DFT results

Ca2ZnAuN [P4/mmm] was studied in HSE06, where its stiffness matrix element C33 equals 124.0 GPa, its stiffness matrix element C44 equals 34.19 GPa, its Poisson's ratio from the Hill-averaged bulk and shear moduli equals 0.270, its polycrystalline longitudinal sound velocity equals 4.279 km s⁻¹, its S-wave velocity of the polycrystalline material equals 2.401 km s⁻¹ and its elastic Debye temperature θD equals 296.7 K. TiMoZn4 [P4/mmm] was studied in MACE-MPA-0 (machine-learned potential) (remark: doubtful: it relaxed to a cell whose proportions differ from the given one's by over 8%), where its volume per atom equals 15 A^3/atom. Y2Ir3Ga [R-3m] was studied in PBEsol, where its ab-plane ρ × λ equals 20.20 10⁻¹⁶ Ω m², its product of resistivity and electron mean free path along the c direction equals 9.978 10⁻¹⁶ Ω m², its Poisson's ratio from the Hill-averaged bulk and shear moduli equals 0.329, its polycrystalline longitudinal sound velocity equals 4.570 km s⁻¹, its S-wave velocity of the polycrystalline material equals 2.309 km s⁻¹ and its elastic Debye temperature θD equals 296.8 K. MgScB4 [Pmmm] (1/1 superlattice) was studied in HSE06, where its average DOS within approximately ±0.4 eV of the Fermi level equals 0.148 states/eV per atom. In2GeS [I-42d] was studied in r2SCAN, where its electron band mass equals 0.03 m_e. Within r2SCAN, Cs3TaS2Se2 [Fmm2] is found to have a lowest zone-center optical phonon frequency (negative if imaginary) of 34.75 cm⁻¹, an orientationally averaged electronic relative permittivity εr,∞ of 3.469 and an orientationally averaged refractive index in the long-wavelength limit of 1.862. In the lab, ZnO (P63mc) shows a volume of 11.90 Å³/atom (293 K, diffraction). Within r2SCAN, ZnO [P63/m] is found to have a volume per atom of 14 A^3/atom. CdZnTe2 [P-4m2] was studied in evGW0@PBEsol, where its calculated E_gap equals 1.6 eV. Experimentally, unstrained AgNCO (P21/m) has a highest zone-centre phonon of 2152 cm⁻¹ (powder, FT-IR absorption). AgNCO [P21/m] (-1% biaxial strain parallel to (001)) was studied in LDA (remark: without LO-TO splitting), where its highest optical phonon frequency at Γ equals 2275 cm⁻¹. Within PBEsol, CuAgHgSnS4 [I-4] (remark: without LO-TO splitting) is found to have a highest optical phonon frequency at Γ of 329 cm⁻¹. Ti2RuSi2 [Immm] (+1.6% biaxial strain parallel to (001)) was studied in r2SCAN, where its average DOS within approximately ±0.2 eV of the Fermi level equals 0.673 states/eV per atom, its total energy per atom referenced to zero strain equals 10.39 meV/atom and its ⟨σ∥⟩ (tension positive) equals 6.798 GPa. Within r2SCAN, Rb2HfF4Cl2 [C2/m] (remark: doubtful: two programs disagree under PBEsol) is found to have a directionally averaged hole effective mass (harmonic mean) of 6.109 m_e. Within PET-OMat-S (machine-learned potential), Be3MgSeTe3 [R3m] (-1.6% uniaxial strain along [0001]) is found to have a total energy per atom referenced to zero strain of 2.164 meV/atom and a stress along the uniaxial loading direction (positive for tension) of -1.774 GPa. Within HSE06, WVC2 [P31m] is found to have a volume per atom of 10 A^3/atom. Measurements on unstrained ZnSe (zinc blende, F-43m) find a highest zone-centre phonon of 205 cm⁻¹ (powder, 300 K, Raman scattering). wurtzite ZnSe [P63mc] (-4.5% biaxial strain in the (10-10) plane, other dimensions held) was studied in r²SCAN+D4 (remark: without LO-TO splitting), where its highest optical phonon frequency at Γ equals 260 cm⁻¹. When BN (hexagonal (layered), P63/mmc) is measured, the smallest direct gap is 6.42 eV (film, 300 K, photocurrent excitation spectroscopy). Within GFN1-xTB (tight binding), h-BN [P63/mmc] (-0.75% uniaxial strain along [1-100]) is found to have a calculated lowest direct band-gap energy E_dir of 4.051 eV. CaZrPd2 [P4/mmm] was studied in HSE06 (remark: doubtful), where its Fermi velocity averaged over the Fermi surface equals 5.455 10⁵ m/s. Rb2MnCl4Br2 [I4/mmm] (cell parameters taken from K2MnCl4Br2) was studied in AM05+U+SOC, where its maximum atom-resolved spin moment equals 3.497 μB and its maximum absolute local orbital moment equals 0.003 μB. Within HSE06, Pt2Cu3Ni3 [Fmmm] (remark: doubtful) is found to have an enthalpy of formation of -0.2 eV atom⁻¹. Al4GeHfO10 [Amm2] was studied in HSE06 (remark: without LO-TO splitting), where its highest optical phonon frequency at Γ equals 899 cm⁻¹. Within rVV10, NbS2 [R-3m] (-1.5% biaxial strain in the (0001) plane, other dimensions held) is found to have a lowest zone-center optical phonon frequency (negative if imaginary) of 210.3 cm⁻¹. When unstrained GdTaO4 (P2/c) is measured, the volume is 12.61 Å³/atom (diffraction). Within PBEsol, GdTaO4 [P2/c] (-1% biaxial strain in the (001) plane) is found to have a volume per atom of 12 A^3/atom. Within EAM (force field), TaAu [P4/nmm] (on the lattice of TaPt) (remark: doubtful: it relaxed to a cell whose proportions differ from the given one's by over 8%) is found to have a lowest zone-center optical phonon frequency (negative if imaginary) of 91.32 cm⁻¹. Ruddlesden-Popper Sr3Fe2O6 was studied in r2SCAN (remark: not the ground state), where its volume per atom equals 14 A^3/atom. Sc2ZrN3 [Immm] was studied in HSE12s, where its volume per atom equals 11 A^3/atom. CoIn4 [I4/mmm] was studied in AM05, where its enthalpy of formation equals 0.1 eV atom⁻¹. Within PBEsol, MgAs2P2 [P21/c] is found to have an enthalpy of formation of -0.2 eV atom⁻¹. Ag2LiAsTe4 [I-4] was studied in PET-OMAD-S (machine-learned potential), where its bulk elastic modulus equals 35 GPa. Within HSE06, Sr4PbTe5 [I4/m] is found to have a calculated lowest direct band-gap energy E_dir of 2.426 eV. Within PBEsol, Li2MgZnSb2 [P-4m2] is found to have a directionally averaged hole effective mass (harmonic mean) of 0.163 m_e, a polycrystalline shear modulus in the Voigt-Reuss-Hill approximation of 27.52 GPa, an E_VRH of 67.91 GPa, a stiffness matrix element C11 of 82.36 GPa and a stiffness matrix element C12 of 17.23 GPa. In experiments on HfTiO4 (columbite-type (alpha-PbO2), disordered cations, Pbcn), the bulk modulus is 147 GPa (ceramic, 300 K, high-pressure x-ray diffraction). Within PBEsol, HfTiO4 [P21/m] is found to have a bulk elastic modulus of 163 GPa. Within HISS, Ag3TeO4F [P-43m] is found to have a volume per atom of 16 A^3/atom.